Computed values

compound & symmetry & system & method & remark & result & lab value \\
\hline
HgZn2PSb & P4mm & - & PBE & - & N(E) within ~0.2 eV of E$_{F}$ 0.365 states/eV per atom & - \\
monoclinic TiCu$_{2}$MgO$_{4}$ & C2/m & +3% (100) biaxial strain, out-of-plane dimension fixed & PET-MAD-S 1.6 (machine-learned potential) & - & strain energy per atom 16.02 meV per atom; mean in-plane stress (negative in compression) 7.143 GPa & - \\
rhombohedral Co$_{3}$Mn & R$\bar{3}$m & -1.5% (0001) biaxial strain, out-of-plane dimension fixed & PBEsol & - & average nearest-neighbour interatomic distance 2.392 angstrom; minimum first-shell distance around Co 2.392 angstrom; maximum distance from Co to its first-shell neighbors 2.436 angstrom & - \\
SrEu2BiSb4 & I4/mcm & - & PBE+U & - & heat of formation -0.6 eV atom⁻¹ & - \\
rhombohedral HfSnPb$_{2}$O$_{6}$ & R3m & - & SevenNet-0 (machine-learned potential) & - & lowest zone-center optical phonon frequency (negative if imaginary) -88.63 cm⁻¹ & - \\
orthorhombic Ga$_{4}$Na$_{9}$ & Cmcm & (001) biaxial strain, ε = -3% & PBEsol & - & N(E) within ~0.4 eV of E$_{F}$ 0.446 states/eV per atom; mean in-plane stress (negative in compression) -1.486 GPa & - \\
tetragonal AlCu$_{2}$Hf & P4mm & in the TiCu$_{2}$Al lattice & r2SCAN & - & theoretical E$_{g}$ 0.0 eV & - \\
cubic NiCoFe$_{2}$ & Fm$\bar{3}$m & - & PBEsol & - & theoretical E$_{g}$ 0.0 eV & - \\
MgTiO3 & R3m & - & MACE-MPA-0 (machine-learned potential) & without LO-TO splitting & highest-frequency Γ mode without LO–TO splitting 707 cm⁻¹ & MgTiO3 (R-3): highest zone-centre phonon 714 cm⁻¹ (powder, 293 K, Raman spectroscopy) \\
orthorhombic TiBaO$_{3}$ & Amm2 & under uniaxial strain of +2% in the [010] direction & MACE-MPA-0 (machine-learned potential) & - & strain energy per atom 2.472 meV per atom; σ (uniaxial, tension positive) 2.797 GPa & - \\
hexagonal Li$_{3}$As & P6$_{3}$/mmc & - & HSE06@PBE & - & theoretical lowest direct band-gap energy E$_{dir}$ 2.462 eV & - \\
cubic RuSi & P2$_{1}$3 & in the CoSi lattice & r2SCAN & - & incompressibility 590 GPa & - \\
orthorhombic NbVSe$_{4}$ & Cmmm & - & PBEsol & - & volume 21 Å³ per atom & - \\
MnP-type NiSi & Pnma & - & PBE & - & volume 12 Å³ per atom & volume 12.09 Å³/atom (diffraction) \\
rhombohedral CoHfGe$_{2}$Si$_{2}$ & R3m & - & MACE-MPA-0 (machine-learned potential) & - & Voigt–Reuss–Hill shear modulus 55.40 GPa; VRH Young's modulus 143.9 GPa; C11 162.5 GPa; C12 83.86 GPa; C13 89.40 GPa; C33 244.8 GPa & - \\
orthorhombic GaInSc$_{2}$N$_{4}$ & Pmm2 & (001) biaxial strain, ε = +0.5% & PBE & - & maximum distance from Ga to its first-shell neighbors 2.289 angstrom; out-of-plane strain ε$_{⊥}$ for the (001) orientation -0.267 % & - \\
tetragonal TiO$_{2}$ & P4$_{2}$/nmc & - & GW (G0W0@LDA) & - & theoretical E$_{g}$ 3.9 eV & TiO2 (phase not stated): band gap 3.0 eV (bulk) \\
rhombohedral FeLaS$_{3}$ & R3m & - & LDA & - & total magnetic moment per atom 0.0 μ_B/atom & - \\
rhombohedral Sb$_{2}$SeTe$_{2}$ & R3m & +1% strain along the [1$\bar{1}$00] axis, no transverse cell relaxation & r2SCAN+D3(BJ) & - & theoretical E$_{g}$ 0.2 eV & unstrained Sb2SeTe2 (R-3m): band gap 0.34 eV (296 K, optical transmission) \\
hexagonal ZrHfN$_{2}$ & P$\bar{6}$m2 & - & optB86b-vdW & doubtful & average Fermi velocity 4.638 10⁵ m/s & - \\
tetragonal TiHf$_{2}$O$_{6}$ & I4/mmm & at 16 gigapascals & PBEsol & - & (V − V$_{0}$)/V$_{0}$ -5.256 % & - \\
monoclinic SnGe$_{3}$Si$_{2}$N$_{8}$ & Pm & under uniaxial strain of -1% in the [100] direction & PBEsol & - & theoretical E$_{g}$ 2.2 eV & - \\
cubic Sn$_{3}$ScSi$_{4}$ & Pm$\bar{3}$m & (001) biaxial strain, ε = -0.75% & GFN1-xTB (tight binding) & - & strain energy per atom 1.886 meV per atom; mean in-plane stress (negative in compression) -2.421 GPa & - \\
trigonal Bi$_{2}$SnInCu$_{2}$Pd$_{2}$ & P3m1 & - & LDA & - & volume 20 Å³ per atom & - \\